DFT results

Crystal, Symmetry, Case, lab value, Functional, Remark, Highest zone-center phonon frequency [cm-1]
tetragonal ordered BeSn0.5Si0.5P2, No. 82, +2% biaxial strain in the (001) plane, -, GGA-PBEsol, without LO-TO splitting, 597
Heusler Ga2IrLi, -, -, -, PET-OMAD-S (machine-learned potential), without LO-TO splitting, 369
orthorhombic AuV, No. 65, -, -, GGA-PBEsol, without LO-TO splitting, 290
β1-Cu3Al, Fm-3m, -, -, PET-OMAD-S (machine-learned potential), without LO-TO splitting, 290
rhombohedral BiLaO6Sr2, No. 148, on the lattice of Ca2LaBiO6, -, HISS, without LO-TO splitting, 744
tetragonal Al3NbRh2, No. 123, "+2% biaxial strain in the (001) plane, other dimensions held", -, PET-OMat-S (machine-learned potential), without LO-TO splitting, 350
trigonal ordered GeSSe0.5Te0.5, No. 156, -, -, LDA, without LO-TO splitting, 369
trigonal ordered AlSe0.5S0.5, No. 156, on the lattice of Ga2SeS, -, r2SCAN+D3(BJ), without LO-TO splitting, 482
rhombohedral Sb2SnTe4, No. 166, -, highest zone-centre phonon 160.9 cm⁻¹ (Raman scattering), rVV10, without LO-TO splitting, 153
monoclinic Ge2Na2O5, No. 12, on the lattice of Na2Ti2O5, -, GGA-PBEsol, without LO-TO splitting, 844
rhombohedral I6InRb2Sb, No. 146, at 1 GPa, -, MACE-MPA-0+D3(BJ) (machine-learned potential), doubtful; without LO-TO splitting, 124
rhombohedral AtBa2CsO6, No. 148, -, -, r²SCAN, without LO-TO splitting, 643